Computed values

| crystal | space group | system | functional | remark | result | experimental value |
|---|---|---|---|---|---|---|
| manganese nickel germanide MnNiGe | Pnma | (0 0 1) surface, slab thickness = 14.0 Å | HSE06 | - | net magnetic moment 1.24 μB/atom | - |
| TiSe (titanium monoselenide) | Pnma | (1 1 0) surface, slab thickness = 6.0 Å | LDA | doubtful: it includes the strain energy of another functional's geometry | surface energy 1.39 J/m2 | - |
| intermetallic PdAg₃ | P6₃/mmc | Li atom occupying an Ag lattice site, 1/18 substitution | AM05 | - | density of states within about 0.4 eV of the Fermi level 0.282 states/eV per atom | - |
| CaZn2GaAl | I-4m2 | - | r2SCAN | - | formation energy -0.36 eV/atom | - |
| FeOsIn6 | Pmn21 | - | r2SCAN | - | volume 21.8 Å³/atom | - |
| lanthanum aluminum silicide La₂AlSi | Amm2 | - | PBEsol | - | density of states within about 0.4 eV of the Fermi level 0.884 states/eV per atom | - |
| intermetallic TaNbW₂ | P4/mmm | Hf atom occupying a Ta lattice site, 1/8 substitution | r2SCAN+SOC | - | substitution energy 0.76 eV | - |
| yttrium tin carbide Y₂SnC | P6₃/mmc | (112̄0) surface, slab thickness = 7.2 Å | HSE06 | doubtful: it includes the strain energy of another functional's geometry | surface energy 1.15 J/m2 | - |
| intermetallic CoPdNi₄(112̄0) | P3m1 | slab thickness = 6.3 Å | SevenNet-0 (machine-learned potential) | - | surface energy 1.78 J/m2 | - |
| B2 VRu | Pm-3m | Pb substituting for Ru, 1 in 16 | PBEsol | - | density of states within about 0.4 eV of the Fermi level 1.556 states/eV per atom | - |
| Ti₄InC₂P(112̄0) | P6̄m2 | slab thickness = 7.8 Å | r2SCAN | - | surface energy 2.27 J/m2 | - |
| intermetallic Co₂PtNi | I4/mmm | - | r2SCAN | - | formation energy -0.11 eV/atom | - |
| Nb2CSSe | P3m1 | Si substituting for C, 1 in 7 | PET-MAD-S 1.6 (machine-learned potential) | doubtful: it includes the strain energy of another functional's geometry | substitution energy 2.00 eV | - |
| cadmium mercury sulfide Cd₂HgS₃ | Cmc2₁ | (0 1 0) surface, slab thickness = 7.2 Å | HSE06 | - | computed smallest direct gap 2.279 eV | - |
| calcium scandium gold telluride CaScAuTe₃ | P2₁/m | - | BEEF-vdW | - | computed gap between filled and empty levels 0.000 eV | - |
| lanthanum silver silicide La₂AgSi | P2₁/m | - | r2SCAN | - | volume 27.8 Å³/atom | - |
| strontium calcium titanium fluoride SrCaTi₂F₁₂ | R3̄m | - | r2SCAN | - | volume 12.4 Å³/atom | - |
| intermetallic Hf₂Ni₄ZnAl | P3̄m1 | Pb atom occupying an Al lattice site, 1/4 substitution | HSE06 | - | density of states within about 0.4 eV of the Fermi level 0.458 states/eV per atom | - |
| intermetallic Pt₂Ag₃ | - | film with its surfaces parallel to the (110) planes, film thickness ~9 Å, {210}-oriented with respect to the parent cubic axes, Au in place of the outermost Ag | N12 | - | work function 4.73 eV | - |
| intermetallic ZrGaAl₂ | P4/mmm | Sc atom occupying a Zr lattice site, 1/8 substitution | PBEsol | - | density of states within about 0.4 eV of the Fermi level 0.423 states/eV per atom | - |
| VNCl₄ | P1̄ | C atom occupying a N lattice site, 1/6 substitution | rVV10 | doubtful: differences from other cells or methods may come from unequal k-meshes, smearings or other settings | largest spin moment on one atom 0.382 μB | - |
| hafnium indium nitride Hf₆InN | R3̄ | (112̄0) surface, slab thickness = 4.2 Å | r2SCAN | - | work function 3.62 eV | - |
| intermetallic Ag₇Cu₂(1 0 0) | C2/m | slab thickness = 8.6 Å | BEEF-vdW | - | computed band gap 0.00 eV | - |
| Ga₂O₃ (gallium oxide) | Pbcn | (1 0 0) surface, slab thickness = 7.4 Å | r2SCAN | - | electron affinity 3.65 eV | Ga2O3 (C2/m): electron affinity = 4 eV (single crystal, (100) face, photoemission spectroscopy) |
| SnPbO3 | R-3 | - | HSE06 | doubtful: it includes the strain energy of another functional's geometry | formation energy -1.43 eV/atom | - |
| HgSe (mercury selenide) | Pmn2₁ | (1 0 0) surface, slab thickness = 9.8 Å | r2SCAN | - | ionization energy 5.34 eV | HgSe (F-43m): ionisation energy = 5.8 eV (photoelectric threshold) |
| intermetallic Cr₃MoFe₂ | Amm2 | - | r2SCAN | doubtful | volume 12.8 Å³/atom | - |
| NP-LaPdSn | - | Zr atom occupying a La lattice site, 1/8 substitution | PBEsol | - | substitution energy 1.02 eV | - |
| intermetallic NiCuSn₂ | Pmma | Zn atom occupying a Ni lattice site, 1/8 substitution | r2SCAN+rVV10 | - | density of states within about 0.4 eV of the Fermi level 0.435 states/eV per atom | - |
| intermetallic Rh₅Al | Cmmm | - | r2SCAN+SOC | doubtful: it includes the strain energy of another functional's geometry | formation energy -0.32 eV/atom | - |
| hafnium titanium gallium silicide HfTi₃Ga₂Si₄ | Cm | - | BEEF-vdW | - | formation energy -0.48 eV/atom | - |
| rhodium cobalt antimonide RhCo₃Sb₁₂ | R3̄ | - | r2SCAN | - | lattice constant a 12.93 Å; lattice constant c 7.870 Å | - |